Simulation summary

We ran DFT (PBEsol) on ordered Ge0.125Si0.875 (#166) (under biaxial strain of +2.4% in the (0001) plane) and found that its volume is 22.5 Å³ per atom.
We ran PET-MAD-S 1.6 (machine-learned potential) on Zr2Ga3 (#63) and found that its volume is 18.3 Å³ per atom. In experiments on Zr2Ga3 (Fdd2), the volume is 17.85 Å³/atom (diffraction).